{"formula": "Cs2Ni3PdTe4", "sg": "C222, no. 21", "xc": "r²SCAN", "volume [Å³/atom]": 27.5}
{"formula": "Nb3GaSi5", "sg": "P3121", "case": "(10-12) surface", "xc": "r²SCAN", "work function [eV]": 4.33}
{"formula": "PbSnSeS", "sg": "Cm, no. 8", "xc": "vdW-DF3-opt2", "volume [Å³/atom]": 26.2}
{"formula": "Lu2CuAl", "sg": "P4/mmm, no. 123", "xc": "r²SCAN", "shear modulus [GPa]": 47, "Young's modulus [GPa]": 117}
{"formula": "IrPS", "sg": "P213, no. 198", "xc": "r²SCAN+rVV10", "volume [Å³/atom]": 15.1}
{"formula": "K24Bi7AuCl48", "sg": "P-1, no. 2", "xc": "HSEsol", "calculated band gap [eV]": 2.20}
{"formula": "GdAg4Cu4In3Ga4Se16", "sg": "P-4, no. 81", "xc": "r²SCAN+rVV10", "density [g/cm³]": 5.75, "energy above competing phases [meV/atom]": 42, "cohesive energy [eV/atom]": 3.61}
{"formula": "BaNb2CO3", "sg": "I4/mmm, no. 139", "xc": "r²SCAN", "surface energy of the lowest termination of the easiest face [J/m²]": 0.55, "work function of the lowest termination of the easiest face [eV]": 1.13}
{"formula": "NiAsP", "sg": "Cc", "case": "neutral Ni vacancy", "xc": "r²SCAN", "change of the net moment by a vacancy [μB]": 0.00}
{"formula": "KSr5Mn6O18", "sg": "P63/mcm", "case": "(10-10) surface", "xc": "r²SCAN", "surface energy [J/m2]": 0.94}
{"formula": "Li16Zn8Ge8O31(O2)", "sg": "P1, no. 1", "xc": "r²SCAN", "magnetic moment [μB/atom]": 0.00}
{"formula": "magnesium gallium selenide", "sg": "P-3m1, no. 164", "xc": "r²SCAN+rVV10", "density [g/cm³]": 4.74, "cohesive energy [eV/atom]": 3.59}
{"formula": "tin(IV) selenide", "sg": "Pca21, no. 29", "xc": "r²SCAN+rVV10", "calculated band gap [eV]": 1.55, "experimental value": "SnSe2 (P-3m1): band gap 1.21 eV (300 K, piezoreflectance)"}
{"formula": "TlBi4In6AlS18", "sg": "Pm, no. 6", "xc": "HSE06+D3", "volume [Å³/atom]": 22.1}
{"formula": "Hf3GeB4", "sg": "P-6m2", "case": "(0001) surface", "xc": "r²SCAN", "surface energy [J/m2]": 2.38}
{"formula": "Ti9O2N8", "sg": "R-3m, no. 166", "xc": "PBEsol", "formation energy [eV/atom]": -2.08}